Calculated properties

Sc3ZnN (P63/m, hexagonal) | PBEsol+U | computed Eg 0.00 eV
Hf5Ga2C3 (R-3m), at 4 GPa | DFT (PBEsol) | computed Eg 0.00 eV
Sr2LuWO6 (C2/m) | MS-B86bl | computed Eg 0.00 eV
MoHfTaC3 (Imm2, orthorhombic) | r²SCAN+SOC | computed Eg 0.00 eV
InZrCu4 (F-43m, cubic) | hybrid DFT (HSE06) | computed Eg 0.00 eV
LiSr2AgP2 (P-6m2, hexagonal) | r²SCAN+D4 | computed Eg 0.92 eV
Ti2Rh (I4/mmm, tetragonal) | HISS | computed Eg 0.00 eV [experimental value: Ti2Rh (phase not stated): band gap = 0 eV (a metal, no gap)]
Hf2TiO6 (C2/m, monoclinic) | hybrid DFT (HSE06) | computed Eg 4.65 eV
CaHOF (R3m, rhombohedral) | TASK | computed Eg 8.22 eV
CuIn2AsTe2 (I-4m2, tetragonal) | hybrid DFT (HSE06) | computed Eg 0.58 eV
Al7As4Sb3 (R3m, rhombohedral) | hybrid DFT (HSE06) | computed Eg 1.24 eV [experimental value: Al7As4Sb3 (alloy, F-43m): band gap = 1.64 eV (film, photocurrent spectrum)]
Al2SnTe (I-42d, tetragonal) | HSE12s | computed Eg 1.60 eV
In4Al4NAs7 (R3m, rhombohedral), P = 2 GPa | GAM | computed Eg 0.00 eV
LiInSe2 (I-42d, tetragonal), using the LiGaSe2 cell parameters | CAM-B3LYP+SOC | computed Eg 5.23 eV [experimental value: unstrained LiInSe2 (Pna21): band gap = 2.85 eV]
Ag2CdThTe4 (P2/m, monoclinic) | hybrid DFT (HSE06) | computed Eg 0.68 eV
V4Mo2N3 (C2, monoclinic) | DFT-LDA | computed Eg 0.00 eV
Cs2HfCl4Br2 (C2/m, monoclinic), (100)-plane biaxial strain: +3% | M11 | computed Eg 10.19 eV
ordered Al1.5Ga0.5CO (Fmm2, orthorhombic), under uniaxial strain of +0.8% in the [010] direction | DFT (r2SCAN) | computed Eg 1.44 eV
ordered AlP0.25As0.75 (R3m, rhombohedral), P = 6 GPa | rSCAN | computed Eg 1.60 eV
ordered Ga0.25Al0.75N (R-3m, rhombohedral), (0001)-plane biaxial strain: -1% | DFT (r2SCAN) | computed Eg 3.89 eV [experimental value: Ga0.25Al0.75N (alloy, wurtzite, P63mc): band gap = 5.25 eV (film, 300 K, deep-UV photoluminescence)]
VTiSiC3 (P3m1, trigonal), strained +2.4% in shear between [11-20] and [1-100] | hybrid DFT (HSE06) | computed Eg 0.00 eV
KAgF6 (R-3m, rhombohedral) | SCAN+rVV10 | computed Eg 1.77 eV
ZnIn2HfO6 (R3) | rMS-RPBEl | computed Eg 2.23 eV
TiTaN2 (Pmmn, orthorhombic) | DFT (PBEsol) | computed Eg 0.00 eV